Computed values

HSE06 predicts that SrLaZnTaO6 (P21) has a volume of 13 Å³ per atom.
r2SCAN gives C-type aluminum metaphosphate a volume of 11 Å³ per atom. Experimentally, it has a volume of 11.39 Å³/atom (diffraction).
r2SCAN gives trigonal Li2NbF6 (P-31m) a volume of 11 Å³ per atom. As measured, it has a volume of 10.95 Å³/atom (diffraction).
r2SCAN gives trigonal MgPa2O6 (P-31m) a volume of 14 Å³ per atom.
r2SCAN predicts that hexagonal AuIn (P6_3/mmc) has a volume of 22 Å³ per atom.
BEEF-vdW predicts that trigonal W31N48 (P-31m) has a volume of 11 Å³ per atom.
r2SCAN gives orthorhombic LiCa2CeSeS3 (Pnma) a volume of 23 Å³ per atom.
r2SCAN predicts that HfTaO3N (P21/c) has a volume of 11 Å³ per atom.